TlS (C2): theory against experiment

### Band gap
| source | value | notes |
|---|---|---|
| r2SCAN meta-GGA | 1.37 eV | calculated |
| HSE06 hybrid DFT | 1.74 eV | calculated |
| r2SCAN+rVV10 | 1.30 eV | calculated |
| measured | 0.9 eV | thermal gap from electrical transport |